First-principles data

trigonal Al$_6$Cu$_3$Pt [P3m1], neutral $\mathrm{Al_{Cu}}$ (site 2 of 3), 30-atom cell, from the pure elements; LAK (remark: doubtful: it includes the strain energy of another functional's geometry); E$_{form}$: 1.46 eV
rutile SnO$_2$, (110)-oriented surface, 10.1 Å film; PBEsol; theoretical minimum direct energy gap: 0.814 eV [observed: bulk SnO2 (P42/mnm): band gap = 3.5 eV (approximate)]
hexagonal Pb$_2$W [P6$_2$22], (0001)-oriented surface, 7.6 Å film; PET-OMAD-S (machine-learned potential); E$_{surf}$: 0.63 J/m2
Hf2NbN3 [Immm], (001) surface, 19.0 Å film; PBEsol; ⟨d$_{NN}$⟩: 2.191 Å; z$_{max}$ − z$_{min}$ of the slab's atomic positions: 17.30 Å; shortest interatomic contact: 2.127 Å
tetragonal Ge$_2$SiN$_4$ [I$\bar{4}$2d], neutral $\mathrm{Vac_{Si}}$, 28-atom cell; PBE; theoretical widest band gap in the vicinity of the Fermi level: 1.367 eV; theoretical occupied-unoccupied gap: 0.181 eV
HfVSe4 [C2/m]; PBEsol; theoretical bandgap energy: 0.00 eV
HfZr2N3 [P-3m1], (10-10) surface, 11.1 Å film; vdW-DF-cx; E$_{vac}$ − E$_F$: 3.41 eV
monoclinic BaSeS$_3$ [P2$_1$/m], (100)-oriented surface, 16.3 Å film; SevenNet-l3i5 (machine-learned potential); E$_{surf}$: 0.19 J/m2
rhombohedral ZnBe$_3$STe$_3$ [R3m]; r²SCAN+rVV10; formation energy from the elements: -0.58 eV/atom
cubic BN; HSE06; theoretical bandgap energy: 5.91 eV [observed: band gap = 6.2 eV (zinc blende, soft x-ray emission spectroscopy)]
Ge5Si [Cm], Ga substituting for Si, under +1.5% of biaxial strain in the (11-20) plane ({110} on the underlying cubic axes), 11.1% Ga; PBE; unit cell dimension a: 7.104 Å; unit-cell parameter b: 4.017 Å; c: 10.03 Å; doped-site bond distance d$_{avg}$, averaged over the 4 nearest neighbours: 2.494 Å; change in cell volume per atom: 0.003 %
rhombohedral AlIn$_4$As$_2$Sb$_3$ [R3m], (11$\bar{2}$0)-oriented surface, 6.8 Å film; PBE; IP: 4.78 eV